* OH-terminated wurtzite ZnO(0001) with a bridging hydroxyl density of 5.6 nm⁻², full inhibitor layer of butanethiol (bound by BuSH + OH* → C4H9S* + H2O), surface cell area 1.44 nm², 5.5 molecules nm⁻²: r2SCAN+rVV10 slab HOMO energy vs. vacuum -5.04 eV, conduction-band edge of the slab with respect to the vacuum level -3.34 eV
* first transition state in the aqueous cleavage of the Si-H bond of Si(OH)-H on an edge of a ten-atom cage cut from silicon and capped with H, as on a (100) face (a cluster model of silicon) by HF, 3 further explicit waters, etchant at 1 mol/L, associative path; at this point: Si-F forms and 2 H transfers: ωB97M-V/SMD//B3LYP-D4 Si–H(leaving group) Wiberg bond index 0.87, IAO-derived charge of the silicon center 0.92 e, IAO-derived partial atomic charge on the H being displaced -0.18 e, Wiberg bond index of the forming Si–F bond 0.31
* initially bare InP(110), after adsorbing 8.2 HBr per nm², removal of one surface atom as InBr3(g), 1.47 nm² cell: HSE06//r2SCAN+rVV10 (remark: not checked against measurements; a rebuilt layer, which a real surface needn't reach; an upper bound) E_removal (easiest site found, any ligands from the surface) 2.28 eV
* pristine Mo(110), reaction [C4H9O3P]H* + MoOCl4 → [C4H9O3P]MoOCl3* + HCl at a full inhibitor layer of butylphosphonic acid (bound by BuPO3H2 → PC4H10O3* + ½ H2; 5.9 per nm²), cell footprint 1.54 nm²: rev-vdW-DF2//r2SCAN+rVV10 (remark: not checked against measurements; from a constrained structure, not a true saddle; its electronic state is in doubt; the adsorbed precursor is ionized, so this holds only at about one per cell) activation barrier from the adsorbed state 5.25 eV
* amorphous In-Ga-Zn-O (In:Ga:Zn = 2:1:2), hydroxyl's O at an O vacancy holding two H (charge +2): HSE06 ΔSCF on r2SCAN geometries (remark: a learned potential made the glass; without the cell's charged background, about 0.2 eV higher per unit of positive charge; some sites aren't minima in HSE06) mean O 1s core-level binding-energy shift over 4 sites (relative to the O mean in the defect-free film) 1.38 eV, lowest O 1s core-level shift among 4 sites, relative to the mean O 1s binding energy of the defect-free film 1.05 eV, maximum ΔEB(O 1s) over 4 sites, referenced to the mean for O in the defect-free film 1.77 eV
* monoclinic (P21/c) ZrO2 with Gd on 6.25% of the cation sites and compensating vacancies on 1.56% of the O sites, clamped to the polar phase's (111) plane at +3% biaxial strain, in its own lowest orientation, one quasi-random Zr30Gd2O63 cell: r2SCAN+rVV10 (remark: not checked against measurements) shortest cell edge in the pseudocubic setting 5.040 Å, intermediate-length cell edge in the pseudocubic setting 5.184 Å, longest pseudocubic axis 5.373 Å
* alpha-quartz SiO2 (P3_221, trigonal), aluminum at the silicon position complexed with carbon at the silicon position (Al_Si–C_Si), charge +1, spin 1, about C1 symmetry, nucleus: Si with 4 O at 1.59 to 1.68 Å, 4.41 Å from the atom with the most spin: DD-PBE0 on HSE06 geometries (remark: the isotropic part lacks core polarization) Si-29 contact hyperfine constant 16.4 MHz, ²⁹Si anisotropic hyperfine parameter b (with A∥ = a + 2b) 0.41 MHz
* gas-phase dissociation ZnCl2(PH3)⁺ (in loosely held pieces) → ZnCl2 + PH3⁺: ωB97M-V//ωB97X-D3(BJ) (remark: not checked against measurements; DFT may falsely share the charge between the ion's pieces) energy change on dissociation at 0 K 0.65 eV
* H at the Σ7(321)[-111] symmetric tilt GB in fcc Rh, interstitial solute, areal density 1.23 nm⁻²: r2SCAN nearest-neighbor H-Rh distance (shortest) 1.79 Å, QTAIM (Bader) atomic charge of the H solute -0.10 e, Δδn (normal expansion, relative to clean GB) 0.02 Å
* CHC on Al-terminated θ-CuAl2(001) with 13.7 preadsorbed O atoms per nm², 1.46 nm² of surface per periodic cell: rev-vdW-DF2 (remark: the surface itself rearranges; the layer rearranges into a lower form than its reference; the layer has a lower arrangement that the search missed; may include a further rebuilding of the surface) d(C_ads–Al_surf), shortest 2.02 Å, C–C bond length in the adsorbate 1.23 Å, intramolecular C–H bond length of the adsorbed species 1.08 Å
* bare CoSi2(111), ending in a Si-Co-Si trilayer, C atom (bonded to 3 F and C) of intact adsorbed CF3COOH, coverage 0.91 per nm²: r2SCAN ΔSCF on r2SCAN+rVV10 geometries (remark: not checked against measurements; at best metastable, as a reacted form is lower) binding-energy shift ΔEB of the C 1s level from that of C bound to 3 F and one C in gaseous CF3COOH after addition of the adsorbate-free surface's work function φ -1.92 eV, C 1s XPS shift, initial-state part (ref. C bonded to 3 F and 1 C in CF3COOH gas, Φ of adsorbate-free surface added) 0.30 eV, ΔBE_final-state(C 1s) relative to C bonded to 3 F and C in CF3COOH(g) after adding Φ of the adsorbate-free surface -2.22 eV
* amorphous indium-gallium oxide (1:5 In:Ga), In atom (bonded to 5 O; 3.87 Å from the defect) at an O vacancy (charge 0; the missing O was bonded to 4 Ga; nearest metals Ga at 1.3 Å, Ga at 1.6 Å, Ga at 2.3 Å, Ga at 2.3 Å and Ga at 3.4 Å): HSE06 on r2SCAN geometries (remark: such values missed their lab check, which had only other elements; a learned potential made the glass) C_Q (e²qQ/h) of ¹¹⁵In 449 MHz
* SiO2 on a Si(110) substrate (model #2), Si dangling bond (backed by three Si, a centre of the Pb family) near the interface, 1.2 Å from interface 1 on the Si side: HISS (remark: one site in one model; the same calculation in HSE06 failed its lab check) +1/0 CTL with respect to the VBM of Si 0.16 eV, 0/-1 CTL with respect to the VBM of Si 1.31 eV
* Ru2Si (Pnma, orthorhombic): optB88-vdW//rev-vdW-DF2 ΔEf -0.30 eV/atom
* Pd5MgP (P4/mmm, tetragonal): r2SCAN (remark: not checked against measurements) electron-phonon coupling strength λ 0.175, λtr along the a axis 0.180, λtr along the c axis 0.174, logarithmic mean phonon energy, ω_log 16.4 meV
* pristine W(110), reaction MoO2Cl2 → MoO2Cl* + Cl* at a full inhibitor layer of bis(dimethylamino)dimethylsilane (bound by SiMe2(NMe2)2 → SiC4H12N* + C2H6N*; 1.3 per nm²), less one molecule per cell,, cell footprint 1.48 nm²: optB88-vdW//r2SCAN+rVV10 (remark: not checked against measurements) reaction energy to the adsorbed products, relative to the separated reactants -4.91 eV
* Ge (Fd-3m, cubic), intrinsic SF on (111): PBEsol on r2SCAN geometries fault energy per unit area 70.3 mJ/m²
* the aqueous cleavage of the Si-O bond of Si(OH)2F-OH by HF2⁻, 3 further explicit waters, etchant at 1 mol/L, associative path: ωB97M-V/SMD//B3LYP-D4 (remark: this method missed its lab check; the change with temperature is unreliable) ΔG‡(80 °C, largest rise from reactants or any earlier minimum) 40.2 kJ/mol, log10 of the per-bond transition state theory rate in s⁻¹ at 80 °C in 1 M etchant 6.9
* interstitial molecular O2 in amorphous Ga2O3, void-adjacent site where it sits as triplet O2 in charge state 0, neither O bonded to a metal: r2SCAN (remark: a learned potential made the glass; not checked against measurements, and a related check on crystals missed; one site in one model) (0/2-) transition level below the conduction band 1.05 eV, (0/-) acceptor level below the conduction band 0.81 eV, (-/2-) double acceptor level below the conduction band 1.29 eV
* gas-phase ion-pair dissociation e⁻ + WOCl3 → WOCl2⁺ + Cl⁻ + e⁻: r2SCAN-D4//ωB97X-D3(BJ) (remark: not checked against measurements) thermochemical threshold Eth(0 K) 8.89 eV
* the reaction AlCl3I* → AlCl3* + I* on Al-terminated γ-TiAl(110): harmonic transition-state theory on rev-vdW-DF2 (remark: this method missed its lab check on barriers) decadic logarithm of the forward rate coefficient in s⁻¹ at 200 °C 4.7, decadic logarithm of the forward rate coefficient in s⁻¹ at 300 °C 6.0, decadic logarithm of the forward rate coefficient in s⁻¹ at 400 °C 6.9, log₁₀(k_−1/s⁻¹), reverse step, per site with θ = 1 for each reacting adsorbate, T = 300 °C 0.4
* RuSc3C4 (Immm, orthorhombic), c > b > a: r2SCAN (remark: the lattice has imaginary phonons at 295 K in one or more functionals) lattice constant a 3.314 Å, unit-cell parameter b 4.492 Å, c-axis length 12.365 Å [lab value: a = 3.311, b = 4.489, c = 12.385 Å (293 K, diffraction, on the paper's own axes)]
* first transition state in the aqueous cleavage of the Ge-Cl bond of Ge(OH)3-Cl by acid hydrolysis with H3O⁺, 3 further explicit waters, etchant at 1 mol/L, associative path; at this point: Ge-O forms: B3LYP-D4/C-PCM distance between the central Ge and the leaving Cl 2.173 Å, magnitude of the unstable-mode frequency 63 1/cm, d(Ge–O) of the forming bond 2.665 Å, ∠(forming bond, bond to LG) 175 °
* He + Co system (two neutral atoms in free space), different orbitals for different spins, lowest state found: scalar-relativistic MP2 (remark: unlike r2SCAN's) net unpaired electron count at an internuclear distance of 1.3 Å 3
* β-Si3N4 (P6_3/m, hexagonal), erbium at the silicon position (Er_Si), defects of charge -1 at 1×10²⁰ cm⁻³, no scattering by free electrons or holes, mean over crystal directions: r2SCAN + T-matrix and Boltzmann transport (remark: this method missed its lab check on dopants that give free carriers; the defect's scattering is probably a little low; this method makes the pure crystal's conductivity far too high; a defect's relative effect may be much too large) reduction in lattice thermal conductivity at 300 K 76 %
* amorphous In-Ga-Zn-O (In:Ga:Zn = 1:2:1), O atom (bonded to 1 In and 2 Ga; 2.83 Å from the defect) at interstitial H (charge -1; as a hydroxyl; nearest metals Ga at 2.4 Å, In at 2.5 Å, Ga at 2.8 Å, Ga at 2.9 Å and In at 3.0 Å): HSE06 on r2SCAN geometries (remark: such values missed their lab check; a learned potential made the glass; it may ionize in a larger cell; metals trap two of the electrons, and in HSE06 such forms are almost never as stable as charge +1; includes a lasting rearrangement of the glass) electric quadrupole coupling constant C_Q of the O-17 nucleus 5.22 MHz
* amorphous In-Ga-Zn-O (In:Ga:Zn = 1:3:6): r2SCAN (remark: a learned potential made the glass) proportion of Zn atoms with CN = 3 4 %, proportion of Zn atoms with CN = 4 80 %, proportion of Zn atoms with CN = 5 15 %, proportion of Zn atoms with CN = 6 1 %
* the reaction TiCl4* + SiCl3* → TiCl3* + SiCl4* on Si-terminated TiSi(210) (axes b < c < a): rev-vdW-DF2 (remark: this method puts whole depositions too far uphill) energy of reaction with all species adsorbed separately 1.61 eV
* 4H-SiC (P6_3mc, hexagonal), zirconium at the silicon position (Zr_Si), 4H polytype, quasi-cubic Si site, charge q = 0, defect density 1 × 10²⁰ cm⁻³, orientation-averaged: PBEsol (partly with r2SCAN force constants) + T-matrix and Boltzmann transport (remark: the same calculation in r2SCAN missed its lab check; from a small supercell, whose images affect the defect strongly) reduction in lattice thermal conductivity at 300 K 63 %, increase in thermal resistivity at 300 K 4.0 m K/kW
* InGaZnO4 (amorphous, quench rate = 270 K/ps), Ga atom (bonded to 4 O; 3.13 Å from the defect) at interstitial H (charge +1; as a hydroxyl; nearest metals Ga at 2.4 Å, In at 2.6 Å, In at 2.8 Å, Zn at 2.9 Å and Ga at 3.1 Å): r2SCAN (remark: such values missed their lab check; a learned potential made the glass) gallium-71 quadrupolar coupling C_Q 28.8 MHz, asymmetry parameter of the nuclear quadrupole interaction 0.47
* Nb adatom on a free-standing 1H-WSe2 monolayer with a V_Se2 column vacancy (top and bottom Se of the same column missing), at the highest point of the minimum-energy path through the sheet: r2SCAN+rVV10 atom-to-midplane distance of the sheet 0.00 Å, atoms-in-molecules (AIM) charge on Nb 0.77 e, m_Hirshfeld(Nb) 0.62 μB, total spin moment of the cell 1 μB, nearest-neighbor Nb–W distance 2.40 Å, nearest-neighbor Nb–Se distance 2.79 Å
* Si2Cl6 on a Si(100)-(2×1) slab whose dimer atoms each carry one F, undissociated, 0.85 molecules/nm²: r2SCAN+rVV10 (remark: not checked against measurements) electronic adsorption energy ΔE_ads, exothermic negative -0.52 eV